Crystal & Symmetry & Case & lab value & Theory & Remark & Result \\
\hline
AsGaInP & Pm & biaxially strained by +1.2% in the (100) plane & - & DFT (PBEsol) & - & computed min. direct gap 0.316 eV \\
Cs2NbO6Ta & Fm-3m & - & - & PBE0 & - & computed E_g 3.4 eV \\
PtS2Se2Ta & P-3m1 & +1% biaxial strain parallel to (0001), zero out-of-plane strain & - & DFT (PBE) & - & computed E_g 0.0 eV \\
NiRu2 & P-3m1 & - & - & PET-OMat-S (machine-learned potential) & - & E_form 0.1 eV per atom \\
Sr2Cu3O4Br2 & I4/mmm & - & - & DFT (PBE) & doubtful: it includes the strain energy of another functional's geometry & E_form -1.4 eV per atom \\
Nb3O8Ti & Immm & under 16 GPa & - & PW91 & - & computed E_g 0.0 eV \\
Au3Bi2Pd2Si3 & P2/m & - & - & PET-OMat-S (machine-learned potential) & doubtful: it relaxed to a cell whose proportions differ from the given one's by over 8% & V/N 20 Å3/atom \\
Cl2N2SiSr2 & C2/m & - & - & SevenNet-0 (machine-learned potential) & without LO-TO splitting & highest phonon wavenumber at q = 0 (without LO–TO splitting) 1057 cm-1 \\
K2CaC2O6 & R-3m & -1.5% biaxial strain in the (0001) plane & - & PBE+D4 & - & computed E_g 4.4 eV \\
Ga2N6ScY3 & C2/m & - & - & DFT (PBEsol) & without LO-TO splitting & highest phonon wavenumber at q = 0 (without LO–TO splitting) 600 cm-1 \\
T′-CuNd2O4 & - & - & volume 13.53 Å³/atom (diffraction) & DFT (PBE) & - & V/N 13 Å3/atom \\
CoMnO6Sn2 & R3 & biaxially strained by -2.4% in the (0001) plane & - & DFT (PBEsol) & - & length of lattice vector a 5.158 Å; lattice parameter c 14.61 Å; density ρ 6.619 g/cm^3; ⟨d_NN⟩ 2.023 Å; min. O–1NN distance 2.002 Å; longest O–neighbour distance in the first coordination sphere 2.232 Å \\
BaZrTe3 & P63/mmc & - & - & PET-OMat-S (machine-learned potential) & - & V/N 35 Å3/atom \\
O2Si & P6322 & under 6 GPa & O2Si (rutile (stishovite), P42/mnm) at ambient pressure: highest zone-centre phonon 967 cm⁻¹ (Raman scattering) & DFT (PBE) & without LO-TO splitting & highest phonon wavenumber at q = 0 (without LO–TO splitting) 1294 cm-1 \\
GePtSiTi & Pmc21 & biaxially strained by +3% in the (001) plane & - & r2SCAN meta-GGA & - & V/N 17 Å3/atom \\
Cl3CuLi2 & P-3m1 & - & - & DFT (PBEsol) & - & electron effective mass m* 0.42 m_e \\
CoNi2PtSi4 & Pm & - & - & DFT (PBEsol) & - & length of lattice vector a 5.227 Å; b 3.334 Å; lattice parameter c 5.731 Å; density ρ 8.043 g/cm^3; ⟨d_NN⟩ 2.288 Å; angle between the a and c axes of the conventional cell 90.35 degrees \\
AlInP2 & Pmc21 & - & AlInP2 (alloy, F-43m): refractive index 2.9251 (film, at 1735.21 nm, spectroscopic ellipsometry at 1.735 µm) & DFT (PBEsol) & - & wavenumber of the lowest-lying optical phonon at the Brillouin zone centre (negative if imaginary) 52.56 cm-1; direction-averaged optical dielectric constant 9.438; n_∞ (orientational average) 3.072 \\
Cd3HgSTe3 & Ima2 & - & - & MACE-MPA-0 (machine-learned potential) & - & K_0 36 GPa \\
Co3NiSi8 & Pm-3m & - & - & DFT-LDA & - & average DOS within approximately ±0.4 eV of the Fermi level 0.294 states/eV per atom \\
Ba2ZrPbO6 & Fm-3m & - & - & MACE-MPA-0 (machine-learned potential) & - & longitudinal wave velocity of the polycrystalline aggregate 5.596 km s⁻¹; speed of sound (shear waves, polycrystal) 3.091 km s⁻¹; Debye characteristic temperature from elastic data 407.7 K \\
SiGe & R-3m & -2% biaxial strain in the (0001) plane & - & DFT (PBE) & - & wavenumber of the lowest-lying optical phonon at the Brillouin zone centre (negative if imaginary) 84.07 cm-1 \\
MgCoO2 & Cm & +1% biaxial strain in the (100) plane & - & DFT (PBE) & - & V/N 12 Å3/atom \\
In2SeTe & R3m & - & - & PBE+D3(BJ) & doubtful: the gap is so narrow that the bands may be crossed or inverted & computed E_g 0.1 eV \\